| compound | symmetry | system | functional | remark | result | lab value |
|---|---|---|---|---|---|---|
| Re3MoO12 | P4/mmm | - | GGA-PBEsol | - | energy of formation -1.79 eV per atom | - |
| Fe5PtNi4 | P4/mmm | - | GGA-PBEsol | - | volume 11.4 Å³ per atom | - |
| ordered Sc0.25In0.25Al0.5N | I-4 | neutral V_N center, supercell of 32 atoms | GGA-PBEsol | - | mean outward shift of the defect site's first shell of neighbours -0.033 Å; largest shift of a host atom 0.195 Å | - |
| AlB2-type titanium diboride | - | (11-20) slab, slab thickness = 9.1 Å | LDA | doubtful: it includes the strain energy of another functional's geometry | surface energy 4.78 J/m² | - |
| ordered AlSb0.5As0.5 | Pmc21 | - | PW91 | - | hole mass (harmonic mean over directions) 0.229 m_e | - |
| ordered AgGa0.5Al0.5O2 | P-3m1 | - | HSE06@PBE | - | theoretical smallest direct gap 3.576 eV | - |
| ordered Cd0.6Zn0.4O | R-3m | neutral V_Cd center (site 1 of 2), supercell of 30 atoms | GGA-PBEsol | - | density of states within about 0.4 eV of the Fermi level 0.348 states/eV per atom | - |
| ordered PbS0.5Se0.5 | R-3m | (11-20) slab, slab thickness = 8.5 Å | GLLB-SC | - | theoretical band gap 2.46 eV | bulk PbS0.5Se0.5 (alloy, Fm-3m): band gap = 0.33 eV (300 K) |
| NbSi3C4 | P3m1 | V substituting for Nb, 1 in 4 | GGA-PBEsol | - | density of states within about 0.4 eV of the Fermi level 0.259 states/eV per atom; spin polarisation near the Fermi level 6.26 %; net spin moment of the cell 2.367 μB; largest spin moment on one atom 0.843 μB | - |
| ordered Mg0.5Zn0.5Cl2 | C2/m | - | PBE+D3(BJ) | - | volume 21.8 Å³ per atom | - |
| W4Mo3 | I4/mmm | (101) slab, slab thickness = 9.3 Å | LDA | doubtful | density of states within about 0.2 eV of the Fermi level 0.784 states/eV per atom | - |
| tetragonal WO3 | P4/ncc | (100) surface, 5.2 Å film | vdW-DF-cx | - | ionization potential 8.07 eV | - |
| L12 CuPt3 | Pm-3m | - | MEAM (force field) | - | energy of mixing from Pt and Cu in the Fm-3m structure -139.2 meV/atom | - |
| BeHgZnTe3 | Cm | (010) surface, 8.5 Å film | PBE+D3(BJ) | - | electron affinity 3.47 eV | - |
| ordered MoSe0.75S0.25Te | - | two-dimensional (2D) nanosheet | Stillinger-Weber (force field) | doubtful: the cell and its end members may not have kept one structure | energy of mixing from MoSeTe and MoSTe as such sheets 0.599 meV/atom | - |
| Au4PbBi | I-4m2 | Sb_Bi center, biaxial ε∥ = -0.8% on (001), doping level 1/4 | LDA | doubtful: it includes the strain energy of another functional's geometry | substitution energy 0.31 eV | - |
| HfTi6N7 | I4/mmm | S_N center (site 3 of 4), doped with 7.14% sulfur | r2SCAN+rVV10 | - | density of states within about 0.4 eV of the Fermi level 0.373 states/eV per atom | - |
| ordered Hf1.5Zr1.5N4 | R-3m | - | GGA-PBEsol | - | volume 13.2 Å³ per atom | - |
| Ti3Al8 | C2/m | - | GGA-PBEsol | doubtful: it includes the strain energy of another functional's geometry | energy of formation -0.35 eV per atom | - |
| Ti2NbCN2 | Immm | (001) surface, 18.3 Å film | GGA-PBEsol | - | work function 3.29 eV | - |
| MgCd2S3 | Imm2 | (010) slab, slab thickness = 6.1 Å | PET-OMAD-S (machine-learned potential) | - | surface energy 0.47 J/m² | - |
| ordered Ge0.5Sn0.5O2 | Cmmm | (010) slab, slab thickness = 10.0 Å | HSE06@PBE | - | theoretical band gap 2.22 eV | - |
| ordered ZnS0.5Se0.25Te0.25 | R3m | neutral V_Se center, supercell of 32 atoms | LDA | - | theoretical widest gap near the Fermi level 0.350 eV; theoretical gap between filled and empty levels 0.350 eV | - |
| aluminium antimonide (AlSb) | - | slab cut parallel to the (110) plane, roughly 13 Å in thickness, outermost Sb sites occupied by N | GGA-PBEsol | - | work function 4.73 eV | - |